First-principles data

orthorhombic bismuth niobate by an optimally tuned hybrid with spin-orbit coupling → calculated band-gap energy 4.4 eV [experiment: optical gap = 3.08 eV (at an unstated temperature, by diffuse reflectance, on a polycrystal)]
Fm-3m Au(111) on Pna21 CdP2(110) by r²SCAN+rVV10 (remark: this method failed a lab check: work of separation) → work of separation W_sep 1.29 J/m^2
orthorhombic SrCaSi (100) on tetragonal BaHI (001) by r²SCAN+rVV10 with HSE06 band edges → VBO (film relative to the substrate) 3.35 eV, CBO (film relative to the substrate) 0.699 eV
vertical CdPSe₃/GeSe heterostructure of monolayers by r²SCAN+rVV10 → binding energy per unit area 16.8 meV/Å^2, separation between the two sheets 3.38 Å, interface dipole Δ -0.0502 eV
cubic BaO (100) on cubic SrO (100) by r²SCAN+rVV10 with HSE06 band edges → VBO (film relative to the substrate) 0.365 eV, CBO (film relative to the substrate) -1.18 eV
Mo2N (I41/amd) by r²SCAN → heat of formation -0.3 eV atom⁻¹ [experiment: formation enthalpy = -69.61 kJ/mol (powder, 298 K, combustion calorimetry)]
P-3m1 BaMg2As2(0001) on Fm-3m CaF2(111) by r²SCAN+rVV10 → work of separation W_sep 0.499 J/m^2, minimum atom–atom distance between film and substrate 2.04 Å, interface dipole Δ 0.836 eV
hexagonal Mg (0001) on orthorhombic Cu₃Al (021), coincidence cell 3 by r²SCAN+rVV10 → work of separation W_sep 2.02 J/m^2, minimum atom–atom distance between film and substrate 2.47 Å, CPD -0.883 eV
Zn(0001) on V-ended V2AlC(0001) (211 MAX structure) by r²SCAN+rVV10 → work of separation W_sep 3.30 J/m^2, work of adhesion (limited to the metal's work of cohesion) 1.15 J/m^2, wetting angle 0 deg, separation between the metal and substrate slabs 2.14 Å
tetragonal Hf₃Te₂ (001) on cubic Cu (111), coincidence cell 4 by r²SCAN+rVV10 → work of separation W_sep 0.903 J/m^2, minimum atom–atom distance between film and substrate 2.59 Å, CPD -0.867 eV
hexagonal AlB₂ (0001) on tetragonal Si₃Ge (112) [diamond structure (110)] by r²SCAN+rVV10 (remark: this method failed a lab check: work of separation) → work of separation W_sep 2.01 J/m^2
Ni (001)/MgO (001) (rock salt type) stack by r²SCAN+rVV10 (remark: this method failed a lab check: a work of adhesion's change between two substrates) → work of separation W_sep 1.06 J/m^2, work of adhesion (limited to the metal's work of cohesion) 1.06 J/m^2, wetting angle 130 deg [experiment: Ni on MgO: work of adhesion = 0.788 J/m² (liquid metal, sessile drop)]
trigonal PtSe₂ (0001) on rhombohedral Al₂O₃ (0001) by r²SCAN+rVV10 → minimum atom–atom distance between film and substrate 2.75 Å, interface dipole Δ -0.418 eV
Zn₃SeS₂ (Cc, monoclinic) by r²SCAN → heat of formation -0.9 eV atom⁻¹
tetragonal Zr₂Si (211) on hexagonal CdSe (101̄0) by r²SCAN+rVV10 → minimum atom–atom distance between film and substrate 2.63 Å, interface dipole Δ -0.410 eV
hexagonal C (0001) on orthorhombic YF₃ (010) by r²SCAN+rVV10 → minimum atom–atom distance between film and substrate 2.97 Å, interface dipole Δ -0.0392 eV
orthorhombic MoP₂ (010) on top of tetragonal MgF₂ (110) by r²SCAN+rVV10 with HSE06 band edges (remark: this method failed a lab check: a barrier's change between two metals on one substrate) → n-type Schottky barrier height 3.36 eV, p-type Schottky barrier height 6.27 eV
cubic Al (100) on top of cubic Y₂O₃ (110) by r²SCAN+rVV10 with HSE06 band edges (remark: this method failed a lab check: a barrier's change between two metals on one substrate) → n-type Schottky barrier height 1.37 eV, p-type Schottky barrier height 4.31 eV
tetragonal Bi₂O₂Se (112) on orthorhombic GeS (100) by r²SCAN+rVV10 with HSE06 band edges → VBO (film relative to the substrate) -0.305 eV, CBO (film relative to the substrate) -1.05 eV
GaZr on an a-Al₂O₃ substrate by r²SCAN with HSE06 band edges (remark: a learned potential made the glass; doubtful) → p-type Schottky barrier height 4.57 eV
Nb3Mo5 (P4/mmm) by r²SCAN → average volume per atom 16 A^3/atom
vanadium antimonate (I4₁md, tetragonal) by r²SCAN → bulk modulus K 218 GPa
ML ZrS₃ contacted by VN (100) by r²SCAN+rVV10 → work per unit area to rigidly separate the interface 0.724 J/m^2, sheet-to-surface distance 2.83 Å, contact work function 3.80 eV, change in E_vac after adding the 2D layer 0.881 eV
cubic InP (100) on monoclinic Ga₂O₃ (100) by r²SCAN+rVV10 → work of separation W_sep 0.656 J/m^2, minimum atom–atom distance between film and substrate 2.24 Å, interface dipole Δ -0.0149 eV
ScHf₆N₈ (Fm3̄m, cubic) by r²SCAN → average volume per atom 12 A^3/atom
cubic HoTe (100) on cubic ZrRh₃ (100) by r²SCAN+rVV10 → work of separation W_sep 3.11 J/m^2, minimum atom–atom distance between film and substrate 2.50 Å, CPD -1.55 eV
tetragonal Zn₃P₂ (100) on orthorhombic MoO₃ (100) by r²SCAN+rVV10 → work of separation W_sep 0.696 J/m^2, minimum atom–atom distance between film and substrate 1.96 Å, interface dipole Δ -1.48 eV
Fm-3m VN(100) on P63/mmc Zr(10-11), fit 2 by r²SCAN+rVV10 → work of separation W_sep 3.50 J/m^2, minimum atom–atom distance between film and substrate 2.12 Å, CPD -0.159 eV
hexagonal MoS₂ (0001) on hexagonal BeO (0001)A by r²SCAN+rVV10 with HSE06 band edges → VBO (film relative to the substrate) 1.75 eV, CBO (film relative to the substrate) -6.40 eV
orthorhombic Sr₂PdO₃ (001) on tetragonal Si₃Ge (112) [diamond structure (110)] by r²SCAN+rVV10 with HSE06 band edges → VBO (film relative to the substrate) -1.10 eV, CBO (film relative to the substrate) 0.105 eV
cubic Cu (100) on tetragonal Ga₂AsP (100) [zincblende (110)], coincidence cell 2 by r²SCAN+rVV10 (remark: this method failed a lab check: work of separation) → work of separation W_sep 1.78 J/m^2
orthorhombic BaZnF₄ (110) on cubic Si (100) by r²SCAN+rVV10 with HSE06 band edges → VBO (film relative to the substrate) -5.04 eV, CBO (film relative to the substrate) 1.01 eV